{"formula": "AlP2", "sg": "P6/mmm, no. 191", "xc": "SevenNet-0 (machine-learned potential)", "remark": "doubtful: it relaxed to a cell whose proportions differ from the given one's by over 8%", "ΔH_f [eV per atom]": 0.42}
{"formula": "CdMgTe2", "sg": "P-4m2, no. 115", "xc": "DFT-PBEsol", "wavenumber of the lowest-lying optical phonon at the Brillouin zone centre (negative if imaginary) [1/cm]": 42.56, "mean clamped-ion dielectric constant": 6.975, "orientation-averaged phonon thermal conductivity at room temperature [W/(m·K)]": 5.043, "300 K lattice thermal conductivity (LTC) transverse to the c axis [W/(m·K)]": 5.234, "κ_L,c(300 K) [W/(m·K)]": 4.661, "mean phonon thermal conductivity κ_ph at room temperature, excluding phonon-isotope scattering [W/(m·K)]": 5.140}
{"formula": "Be2CaAs2", "sg": "P-3m1, no. 164", "xc": "WC", "hole eff. mass (directional harmonic avg.) [m₀]": 0.215}
{"formula": "hcp elemental silver", "sg": "P6_3/mmc, no. 194", "case": "hexagonal close-packed starting structure", "experiment": "volume = 17.81 Å³/atom (diffraction)", "xc": "DFT-PBEsol", "volume [A^3/atom]": 16.7}
{"formula": "HgBaO2", "sg": "R-3m, no. 166", "experiment": "HgBaO2 (P6322): volume = 20.59 Å³/atom (diffraction)", "xc": "PET-OMat-S (machine-learned potential)", "volume [A^3/atom]": 25.1}
{"formula": "silicon carbide", "sg": "Imm2, no. 44", "experiment": "SiC (R3m): volume = 10.35 Å³/atom (diffraction)", "xc": "DFT-PBEsol", "volume [A^3/atom]": 11.3}
{"formula": "CuAu I", "case": "at a pressure of 3 GPa", "xc": "DFT-PBEsol", "elastic stiffness constant C13 [GPa]": 178.1, "elastic stiffness constant C33 [GPa]": 195.7, "elastic stiffness constant C44 [GPa]": 81.86, "VRH Poisson's ratio": 0.399, "isotropic aggregate V_P [km s⁻¹]": 3.948, "transverse sound velocity v_t of the polycrystalline aggregate [km s⁻¹]": 1.621}
{"formula": "Au5Sn", "sg": "R32", "case": "+2.4% uniaxial strain along [0001], other dimensions held", "xc": "rev-vdW-DF2", "near-Fermi-level density of states (DOS, window half-width ≈ 0.2 eV) [states/eV per atom]": 0.255}
{"formula": "otavite (CdCO3)", "sg": "R-3c", "xc": "DFT-PBEsol", "electron effective mass [m₀]": 0.58}
{"formula": "thallium(I) bromide", "sg": "Fm-3m, no. 225", "case": "in the unit cell of TlCl", "experiment": "unstrained TlBr (Pm-3m): smallest direct gap = 3.05 eV (optical)", "xc": "DFT (LDA)", "calculated direct gap E_g,dir [eV]": 1.058}
{"formula": "rock-salt zirconium monocarbide", "experiment": "volume = 12.98 Å³/atom (298 K, diffraction)", "xc": "MACE-MPA-0 (machine-learned potential)", "volume [A^3/atom]": 13.2}
{"formula": "LiBa3", "sg": "Fm-3m, no. 225", "xc": "PET-OMAD-S (machine-learned potential)", "remark": "doubtful: the cell and its end members may not have kept one structure", "alloy formation energy referenced to the Im-3m phases of barium and lithium [meV per atom]": 101.9}
{"formula": "RhIrAgCu", "sg": "P3m1", "xc": "DFT-r2SCAN", "remark": "without LO-TO splitting", "maximum zone-center phonon frequency (no LO-TO splitting) [1/cm]": 236}
{"formula": "AuCu3Sc4", "sg": "Im-3m, no. 229", "xc": "AM05", "volume [A^3/atom]": 17.1}
{"formula": "ZrHfN2", "sg": "P-6m2, no. 187", "xc": "DFT-PBEsol", "elastic stiffness constant C33 [GPa]": 557.3, "elastic stiffness constant C44 [GPa]": 125.3, "isotropically averaged Drude plasma energy [eV]": 5.024, "Drude plasma frequency for light polarized in the basal plane [eV]": 3.538, "c-axis unscreened plasma energy [eV]": 7.121, "directionally averaged resistivity–mean free path product [10⁻¹⁶ Ω m²]": 13.25}
{"formula": "ZnK4P2", "sg": "R-3m, no. 166", "xc": "PBEsol+D3", "calculated E_g [eV]": 0.99}
{"formula": "rock-salt CaO", "sg": "Fm-3m", "case": "at 16 GPa", "experiment": "CaO (NaCl type, Fm-3m) at ambient pressure: smallest direct gap = 6.88 eV (single crystal, 2 K, direct gap at X point)", "xc": "GW (G0W0@PBE)", "calculated direct gap E_g,dir [eV]": 6.250}
{"formula": "2H-aluminum nitride", "case": "under uniaxial strain of +3% in the [11-20] direction", "xc": "mBJ", "hole eff. mass (directional harmonic avg.) [m₀]": 0.740}
{"formula": "hexagonal tungsten carbide", "xc": "DFT-PBE", "ρλ along the c-axis [10⁻¹⁶ Ω m²]": 28.59}
{"formula": "Na", "sg": "Im-3m", "case": "started as I-43d", "xc": "MS2", "near-Fermi-level density of states (DOS, window half-width ≈ 0.4 eV) [states/eV per atom]": 0.453, "energy relative to bcc [meV per atom]": 0.00}
{"formula": "rock-salt SrSe", "sg": "Fm-3m", "case": "+1.5% uniaxial strain along [001]", "xc": "DFT-PBEsol", "VRH Poisson's ratio": 0.230, "isotropic aggregate V_P [km s⁻¹]": 4.205, "transverse sound velocity v_t of the polycrystalline aggregate [km s⁻¹]": 2.491, "Debye temperature (elastic) [K]": 264.2}
{"formula": "Li2CuAs", "sg": "P63/mmc", "xc": "PET-OMAD-S (machine-learned potential)", "volume [A^3/atom]": 14.6}
{"formula": "Sn3HfO8", "sg": "Immm, no. 71", "xc": "DFT-PBEsol", "bulk elastic modulus [GPa]": 199}
{"formula": "PtNi2Ti", "sg": "Fm-3m, no. 225", "xc": "EAM (force field)", "remark": "without LO-TO splitting", "maximum zone-center phonon frequency (no LO-TO splitting) [1/cm]": 287}